First-principles data

GGA-PBEsol predicts that BaSrIrO4 (I4mm) has a unit-cell edge length a of 3.945 Å, a c-axis length of 12.89 Å, a theoretical density of 7.965 g/cc and an avg. NN distance r_NN of 2.152 Å. DFT-LDA predicts that GaAlN2 (P3m1) (+1.5% biaxial strain in the (11-20) plane) has a volume of 10.9 Å^3/atom. rev-vdW-DF2 predicts that WMoS2Te2 (#156) (uniaxially strained by -0.8% along [1-100]) has a strain energy of 0.797 meV per atom and a longitudinal stress in uniaxial tension (+) or compression (−) of -1.372 GPa. GGA-PBEsol gives bismuth oxyselenide (#139) (uniaxially strained by -0.8% along [001]) a volume of 18.1 Å^3/atom. When unstrained Bi2O2Se (I4/mmm) is measured, the volume is 18.49 Å³/atom (diffraction). r²SCAN gives Co2Ni2Cu (R3m) (+1.5% biaxial strain in the (0001) plane) a magnetic moment per atom of 0.98 μB/atom. GGA-PBEsol gives Na2TaNbO6 (P4/mmm) (-3% uniaxial strain along [100]) (remark: doubtful) a hole conductivity effective mass (directional harmonic mean) of 1.579 mₑ. MACE-MPA-0 (machine-learned potential) gives zirconium cobalt hydride (#63) (-1.5% isotropic strain within the (001) plane) a volume of 7.7 Å^3/atom. rev-vdW-DF2 gives NbW2MoSe8 (#25) (uniaxial strain ∥ [001]: +2%, transverse dimensions constant) (remark: doubtful: the average over energy may be far from the value at the Fermi level itself, and can even change the other way) a N(E) within ~0.4 eV of E_F of 0.268 states/eV per atom. PBE0@PBE gives InGa5P6 (P3m1) a calculated E_g^dir of 2.391 eV. r²SCAN gives WMoC2 (#25) a volume of 10.4 Å^3/atom. GGA-PBEsol predicts that orthorhombic indium monosulfide (#58) has a unit-cell edge length a of 4.365 Å, a b of 10.70 Å, a c-axis length of 3.950 Å, a theoretical density of 5.289 g/cc and an avg. NN distance r_NN of 2.517 Å. When InS (Pnnm) is measured, a = 4.451, b = 10.65, c = 3.946 Å (orthorhombic, single crystal, 275 K, single-crystal X-ray diffraction, on the paper's own axes) and the density is 5.2 g/cm³ (orthorhombic, 298 K). PBE+D3(BJ) predicts that VWMo2S8 (#156) has a volume of 17.1 Å^3/atom. GFN1-xTB (tight binding) predicts that PbGe7 (#156) (uniaxially strained by +1.2% along [1-100]) has a N(E) within ~0.2 eV of E_F of 0.111 states/eV per atom, a strain energy of 0.591 meV per atom and a longitudinal stress in uniaxial tension (+) or compression (−) of 0.680 GPa. r²SCAN gives SnSi4Ge5 (#82) (uniaxially strained by -1% along [001]) a CBM effective mass of 0.26 mₑ. GGA-PBEsol gives CsLaTi2S6 (P-6m2) (at 3 GPa) a calculated band gap of 0.00 eV. GGA-PBEsol gives RuNiAl2 (#65) (uniaxially strained by +1% along [100]) a calculated band gap of 0.00 eV.